{"formula": "carborundum (SiC)", "sg": "P-6m2", "observed": "SiC (phase not stated): Poisson's ratio 0.17 (dense ceramic)", "xc": "vdW-DF-cx", "stiffness matrix element C33 [GPa]": 42.25, "stiffness matrix element C44 [GPa]": 15.13, "ν (Hill average)": 0.238}
{"formula": "In2BP2As", "sg": "P3m1", "xc": "r2SCAN meta-GGA", "stiffness matrix element C33 [GPa]": 187.2, "stiffness matrix element C44 [GPa]": 31.16, "ν (Hill average)": 0.374, "empirically estimated Vickers hardness [GPa]": 3.043}
{"formula": "Sc2Ru3Ni3C2", "sg": "P-4m2", "xc": "GGA-PBE", "stiffness matrix element C33 [GPa]": 346.0, "stiffness matrix element C44 [GPa]": 15.80, "ν (Hill average)": 0.395}
{"formula": "hexagonal titanium diboride", "observed": "C33 454.5 GPa (single crystal, 300 K, rectangular parallelepiped resonance), C44 262.6 GPa (single crystal, 300 K), Poisson's ratio 0.11 (298 K), longitudinal speed of sound 11.23 km/s (ceramic, hot pressed, 98.9% TiB2, 1% void fraction), transverse speed of sound 7450 m/s, or 7.45 km/s (ceramic, ultrasonic), Debye temperature 820 K (calorimetric, low temperature, acoustic modes only convention, low-temperature heat capacity)", "xc": "r2SCAN meta-GGA", "stiffness matrix element C33 [GPa]": 471.0, "stiffness matrix element C44 [GPa]": 266.2, "ν (Hill average)": 0.117, "polycrystalline longitudinal sound velocity [km/s]": 11.70, "transverse wave speed cT in a polycrystalline solid [km/s]": 7.710, "θD from elastic constants [K]": 1231}
{"formula": "LiCuIBr", "sg": "P3m1", "xc": "r2SCAN meta-GGA", "stiffness matrix element C33 [GPa]": 40.26, "stiffness matrix element C44 [GPa]": 6.86}
{"formula": "MgZn5O6", "sg": "P3m1", "xc": "GGA-PBEsol", "stiffness matrix element C33 [GPa]": 202.1, "stiffness matrix element C44 [GPa]": 37.80, "ν (Hill average)": 0.366, "polycrystalline longitudinal sound velocity [km/s]": 6.102, "transverse wave speed cT in a polycrystalline solid [km/s]": 2.807, "θD from elastic constants [K]": 413.6}
{"formula": "LaSc2S4Br", "sg": "P4/mmm", "xc": "GGA-PBEsol", "stiffness matrix element C33 [GPa]": 74.99, "stiffness matrix element C44 [GPa]": 6.70, "ν (Hill average)": 0.377, "polycrystalline longitudinal sound velocity [km/s]": 4.946, "transverse wave speed cT in a polycrystalline solid [km/s]": 2.199, "θD from elastic constants [K]": 241.6}
{"formula": "Cd4S3Te", "sg": "P3m1", "xc": "r2SCAN meta-GGA", "stiffness matrix element C33 [GPa]": 88.65, "stiffness matrix element C44 [GPa]": 13.10, "ν (Hill average)": 0.366, "polycrystalline longitudinal sound velocity [km/s]": 3.878, "transverse wave speed cT in a polycrystalline solid [km/s]": 1.782, "θD from elastic constants [K]": 197.6}
{"formula": "delafossite copper(I) gallium oxide", "xc": "GGA-PBEsol", "stiffness matrix element C33 [GPa]": 499.4, "stiffness matrix element C44 [GPa]": 31.10, "ν (Hill average)": 0.334, "polycrystalline longitudinal sound velocity [km/s]": 6.312, "transverse wave speed cT in a polycrystalline solid [km/s]": 3.150, "θD from elastic constants [K]": 474.6}
{"formula": "CsRbH2", "sg": "R-3m", "xc": "PBE+D3", "stiffness matrix element C33 [GPa]": 18.46, "stiffness matrix element C44 [GPa]": 8.69, "ν (Hill average)": 0.187, "polycrystalline longitudinal sound velocity [km/s]": 2.541, "transverse wave speed cT in a polycrystalline solid [km/s]": 1.577, "θD from elastic constants [K]": 166.7}
{"formula": "InAlPAs", "sg": "P3m1", "xc": "PBE+D3", "stiffness matrix element C33 [GPa]": 140.0, "stiffness matrix element C44 [GPa]": 27.28, "ν (Hill average)": 0.280, "empirically estimated Vickers hardness [GPa]": 5.065, "polycrystalline longitudinal sound velocity [km/s]": 5.121, "transverse wave speed cT in a polycrystalline solid [km/s]": 2.830}
{"formula": "beta-trisilicon tetranitride", "observed": "C33 600 GPa (β, single crystal, single-crystal grains in sintered ceramic), C44 124 GPa (β, whiskers), Poisson's ratio 0.28 (ceramic, hot-pressed, average of commercial grades), Vickers hardness 1600 kgf/mm² (298 K, hot-pressed, commercial ceramic, second analysis), longitudinal speed of sound 10600 m/s, or 10.6 km/s (β, ceramic, sintered, acicular grains in fine-grained matrix); Si3N4 (phase not stated): transverse speed of sound 6204 m/s (ceramic)", "xc": "GGA-PBE", "stiffness matrix element C33 [GPa]": 522.8, "stiffness matrix element C44 [GPa]": 99.82, "ν (Hill average)": 0.281, "empirically estimated Vickers hardness [GPa]": 18.21, "polycrystalline longitudinal sound velocity [km/s]": 11.23, "transverse wave speed cT in a polycrystalline solid [km/s]": 6.203}
{"formula": "Cd4HgTe5", "sg": "I-4", "xc": "GGA-PBEsol", "stiffness matrix element C33 [GPa]": 52.81, "stiffness matrix element C44 [GPa]": 19.89}
{"formula": "wurtzite gallium monophosphide", "sg": "P63mc", "observed": "GaP (F-43m): Poisson's ratio 0.31 (single crystal), Knoop hardness 945 kgf/mm² (300 K), longitudinal speed of sound 6.32 km/s (298 K), transverse speed of sound 3.75 km/s", "xc": "GGA-PBE", "stiffness matrix element C33 [GPa]": 174.1, "stiffness matrix element C44 [GPa]": 41.57, "ν (Hill average)": 0.227, "empirically estimated Vickers hardness [GPa]": 7.632, "polycrystalline longitudinal sound velocity [km/s]": 5.977, "transverse wave speed cT in a polycrystalline solid [km/s]": 3.551}
{"formula": "KBa4Bi3O", "sg": "I4/mcm", "xc": "r²SCAN+D3(BJ)-ATM", "stiffness matrix element C33 [GPa]": 47.29, "stiffness matrix element C44 [GPa]": 19.59, "ν (Hill average)": 0.226, "polycrystalline longitudinal sound velocity [km/s]": 2.891, "transverse wave speed cT in a polycrystalline solid [km/s]": 1.720, "θD from elastic constants [K]": 169.1}
{"formula": "MoSeTe", "sg": "P63mc", "xc": "PBE+D2", "stiffness matrix element C33 [GPa]": 79.39, "stiffness matrix element C44 [GPa]": 23.96, "ν (Hill average)": 0.228}
{"formula": "CsRbF2", "sg": "R-3m", "xc": "GGA-PBE", "stiffness matrix element C33 [GPa]": 35.39, "stiffness matrix element C44 [GPa]": 13.43, "ν (Hill average)": 0.286, "polycrystalline longitudinal sound velocity [km/s]": 3.048, "transverse wave speed cT in a polycrystalline solid [km/s]": 1.668, "θD from elastic constants [K]": 186.7}
{"formula": "211 MAX phase Nb2AlC", "xc": "GGA-PBEsol", "stiffness matrix element C33 [GPa]": 311.5, "stiffness matrix element C44 [GPa]": 149.6}
{"formula": "InS", "sg": "P63/mmc", "xc": "DFT-LDA", "stiffness matrix element C33 [GPa]": 44.11, "stiffness matrix element C44 [GPa]": 11.04, "ν (Hill average)": 0.279}
{"formula": "tungstenite (tungsten(IV) sulfide)", "sg": "P63/mmc", "xc": "DFT-LDA", "stiffness matrix element C33 [GPa]": 76.96, "stiffness matrix element C44 [GPa]": 28.29, "ν (Hill average)": 0.196}
{"formula": "2H-zinc monosulfide", "observed": "C33 140 GPa (single crystal, ultrasonic), C44 28.6 GPa, Poisson's ratio 0.31 (single crystal); ZnS (F-43m): transverse speed of sound 2.78 km/s (from the shear modulus and density); ZnS (zincblende, F-43m): Debye temperature 300 K (300 K); ZnS (β, F-43m): longitudinal speed of sound 5.51 km/s", "xc": "GGA-PBEsol", "stiffness matrix element C33 [GPa]": 149.7, "stiffness matrix element C44 [GPa]": 28.30, "ν (Hill average)": 0.314, "polycrystalline longitudinal sound velocity [km/s]": 5.441, "transverse wave speed cT in a polycrystalline solid [km/s]": 2.833, "θD from elastic constants [K]": 352.6}
{"formula": "SnTi3S8", "sg": "P-4", "xc": "GGA-PBEsol", "stiffness matrix element C33 [GPa]": 34.34, "stiffness matrix element C44 [GPa]": 13.60, "ν (Hill average)": 0.258, "polycrystalline longitudinal sound velocity [km/s]": 3.292, "transverse wave speed cT in a polycrystalline solid [km/s]": 1.881, "θD from elastic constants [K]": 213.7}
{"formula": "ScInO3", "sg": "R3c", "xc": "GGA-PBEsol", "stiffness matrix element C33 [GPa]": 228.9, "stiffness matrix element C44 [GPa]": 71.19, "ν (Hill average)": 0.323, "polycrystalline longitudinal sound velocity [km/s]": 6.899, "transverse wave speed cT in a polycrystalline solid [km/s]": 3.528, "θD from elastic constants [K]": 511.2}
{"formula": "CdCl2", "sg": "R-3m", "xc": "DFT-LDA", "stiffness matrix element C33 [GPa]": 35.22, "stiffness matrix element C44 [GPa]": 9.64, "ν (Hill average)": 0.315}
{"formula": "LiScS2", "sg": "R-3m", "xc": "GGA-PBEsol", "stiffness matrix element C33 [GPa]": 92.58, "stiffness matrix element C44 [GPa]": 30.95, "ν (Hill average)": 0.226, "polycrystalline longitudinal sound velocity [km/s]": 6.372, "transverse wave speed cT in a polycrystalline solid [km/s]": 3.792, "θD from elastic constants [K]": 483.4}
{"formula": "Cu2ScGaO4", "sg": "P-3m1", "xc": "r2SCAN meta-GGA", "stiffness matrix element C33 [GPa]": 447.9, "stiffness matrix element C44 [GPa]": 24.84, "ν (Hill average)": 0.349, "polycrystalline longitudinal sound velocity [km/s]": 6.582, "transverse wave speed cT in a polycrystalline solid [km/s]": 3.170, "θD from elastic constants [K]": 464.6}
{"formula": "Ga2Se2Te", "sg": "R-3m", "xc": "DFT-LDA", "stiffness matrix element C33 [GPa]": 44.49, "stiffness matrix element C44 [GPa]": 12.67}
{"formula": "α-plumbous oxide", "xc": "PBE+D3(BJ)", "stiffness matrix element C33 [GPa]": 22.52, "stiffness matrix element C44 [GPa]": 16.97, "ν (Hill average)": 0.331, "orientationally averaged effective hole mass (harmonic average) [m0]": 2.632}
{"formula": "GeSi3", "sg": "P-4m2", "xc": "revTPSS", "stiffness matrix element C33 [GPa]": 145.9, "stiffness matrix element C44 [GPa]": 71.44, "ν (Hill average)": 0.224, "empirically estimated Vickers hardness [GPa]": 8.935, "polycrystalline longitudinal sound velocity [km/s]": 7.287, "transverse wave speed cT in a polycrystalline solid [km/s]": 4.346}
{"formula": "Na3LiI4", "sg": "R-3m", "xc": "GGA-PBE", "stiffness matrix element C33 [GPa]": 28.05, "stiffness matrix element C44 [GPa]": 9.82}
{"formula": "cristobalite-type boron arsenate", "xc": "DFT-LDA", "stiffness matrix element C33 [GPa]": 115.7, "stiffness matrix element C44 [GPa]": 53.82, "ν (Hill average)": 0.202, "polycrystalline longitudinal sound velocity [km/s]": 5.480, "transverse wave speed cT in a polycrystalline solid [km/s]": 3.349, "θD from elastic constants [K]": 495.4}
{"formula": "ScV2N2Br", "sg": "P-6m2", "xc": "GGA-PBEsol", "stiffness matrix element C33 [GPa]": 415.8, "stiffness matrix element C44 [GPa]": 31.11, "ν (Hill average)": 0.313, "polycrystalline longitudinal sound velocity [km/s]": 6.783, "transverse wave speed cT in a polycrystalline solid [km/s]": 3.537, "θD from elastic constants [K]": 506.2}